Simulation summary

With SevenNet-0 (machine-learned potential), we obtain for CoAgSb2 [P-3m1] a V/N of 20.8 Å³/atom.
With LDA, we obtain for As1 La2 P3 Pd4 [Amm2] a V/N of 17.3 Å³/atom.
With PBE+D3, we obtain for Li1 Sr1 [Pm-3m] a V/N of 37.9 Å³/atom.
With PBEsol, we obtain for As3 Ga4 Sb1 [P-43m] a V/N of 24.4 Å³/atom.
With PET-MAD-S 1.6 (machine-learned potential), we obtain for B2 TaW a V/N of 16.9 Å³/atom.
With PBEsol, we obtain for CaCdC2O6 [R-3] a V/N of 11.8 Å³/atom.
With WC, we obtain for Ge1 Ni8 Si6 Sn1 [Amm2] a V/N of 12.3 Å³/atom.
Calculations on Re2SiGe [P21] with PBE yield a V/N of 14.4 Å³/atom.
With LDA, we obtain for PdS2 [Pbca] a V/N of 17.5 Å³/atom. In the lab, PdS2 (Pbca) shows a volume of 18.99 Å³/atom (diffraction).
With PET-OMat-S (machine-learned potential), we obtain for Ge1 Ni1 Pd1 Si1 [Pmc2$_{1}$] a V/N of 14.3 Å³/atom.
Calculations on As1 Bi2 Sb1 Se3 Te3 [Pm] with PBE+D3(BJ) yield a V/N of 28.7 Å³/atom.
Calculations on rutile vanadium dioxide with PBE yield a V/N of 10.0 Å³/atom. Experiment gives VO2 (P42/mnm) a volume of 9.77 Å³/atom (diffraction).
With PBEsol, we obtain for Sr2RuNbO6 [I4/m] a V/N of 12.3 Å³/atom.
With PBEsol, we obtain for BaCaNb2O6 [P4/mmm] a V/N of 13.1 Å³/atom.
Calculations on Al2PSb [Pmm2] with PBE yield a V/N of 25.5 Å³/atom.
Calculations on palladium monosilicide (PdSi) [P2$_{1}$3] with PBE yield a V/N of 14.6 Å³/atom. Experimentally, PdSi (Pnma) has a volume of 14.51 Å³/atom (diffraction).
Calculations on Ir2 Ru1 Si6 [I4/mmm] with PBEsol yield a V/N of 15.2 Å³/atom.
Calculations on KBiO3 [R-3c] with MACE-MPA-0+D3(BJ) (machine-learned potential) yield a V/N of 15.3 Å³/atom.
With EAM (force field), we obtain for Ag3 Cu1 [Pm-3m] a V/N of 15.8 Å³/atom.
With SevenNet-0 (machine-learned potential), we obtain for Ge1 O4 Sn1 [P2$_{1}$/c] a V/N of 10.3 Å³/atom.
Calculations on As1 Cr2 Sb1 [P-6m2] with MACE-MPA-0 (machine-learned potential) yield a V/N of 18.5 Å³/atom.
Calculations on Ca4 Hf1 Te12 Zr3 [P-1] with PBEsol yield a V/N of 29.7 Å³/atom.
With PBEsol, we obtain for Ba1 Bi6 Sr1 [P4/mmm] a V/N of 31.9 Å³/atom.
With PBEsol, we obtain for Al1 N2 Sc1 [Cm] a V/N of 9.8 Å³/atom.
Calculations on Ge3 O8 Si1 [P2] with SevenNet-0+D3(BJ) (machine-learned potential) yield a V/N of 8.9 Å³/atom.
With PBE, we obtain for Bi3 Ca2 K5 [I4/mmm] a V/N of 42.2 Å³/atom.
Calculations on Mo2 W1 [Fmmm] with MACE-MPA-0 (machine-learned potential) yield a V/N of 15.8 Å³/atom.
With PBEsol, we obtain for LaSbO4 [Pbcn] a V/N of 15.0 Å³/atom.
With r2SCAN, we obtain for gold (Au) a V/N of 17.5 Å³/atom. Measurements on it find a volume of 16.88 Å³/atom (293 K, diffraction).
With PBE, we obtain for BaNi2As2 [C2/m] a V/N of 20.5 Å³/atom.
Calculations on WMoIn2As2 [C2/m] with PBEsol yield a V/N of 17.5 Å³/atom.
With PET-OMAD-S (machine-learned potential), we obtain for tetragonal TlInSe2 [I4/mcm] a V/N of 27.1 Å³/atom. In experiments on it, the volume is 27.77 Å³/atom (diffraction).